| crystal | space group | theory | remark | volume per atom [Å^3/atom] | experiment |
|---|---|---|---|---|---|
| K2IBr3 | C2/m | GGA-PBEsol | doubtful | 41.1 | - |
| Mg2HgZnSe3S | Cm | PET-OMat-S (machine-learned potential) | - | 26.0 | - |
| orthorhombic YFO | - | MACE-MPA-0 (machine-learned potential) | - | 11.8 | volume = 11.19 Å³/atom (diffraction) |
| Au<sub>4</sub>ZnGe | Fddd, No. 70 | SevenNet-l3i5 (machine-learned potential) | doubtful: it relaxed to a cell whose proportions differ from the given one's by over 8% | 19.0 | - |
| BaCuO<sub>4</sub> | P-1, No. 2 | r²SCAN | - | 14.3 | - |
| ScTiGe<sub>4</sub> | Amm2, No. 38 | r²SCAN | - | 17.2 | - |
| Lu3Au5 | P-62m | GGA-PBEsol | - | 20.5 | - |
| MgZn<sub>2</sub>HgTe<sub>4</sub> | I-4, No. 82 | SCAN+rVV10 | - | 30.6 | - |
| LiO | C2/m | GGA-PBEsol | - | 8.8 | LiO (P63/mmc): volume = 8.37 Å³/atom (diffraction) |
| MnSnSe<sub>4</sub> | P-1, No. 2 | r2SCAN+rVV10 | - | 23.8 | - |
| Sc<sub>6</sub>AlGaO<sub>2</sub> | Fmmm, No. 69 | r²SCAN | - | 17.0 | - |
| MgYCo<sub>4</sub> | F-43m, No. 216 | GGA-PBEsol | - | 13.8 | - |
| AgCuSn | I4/mmm, No. 139 | GGA-PBEsol | - | 17.8 | - |
| Zr<sub>4</sub>InBi | Cmmm, No. 65 | r²SCAN | - | 23.1 | - |
| Ca2N2I | C2/c | GGA-PBEsol | - | 19.3 | - |
| CoPtNi3Al3 | Amm2 | r²SCAN | - | 12.0 | - |